{"compound": "1T-tantalum diselenide", "method": "optB88-vdW", "lowest ω_opt(Γ) (< 0 if imaginary) [1/cm]": 142.5}
{"compound": "YMnO3", "space_group": "R3", "experiment": "YMnO3 (P63cm): volume 12.37 Å³/atom (180 K, diffraction)", "method": "SevenNet-0 (machine-learned potential)", "remark": "not the ground state", "volume per atom [Å³ per atom]": 12.1}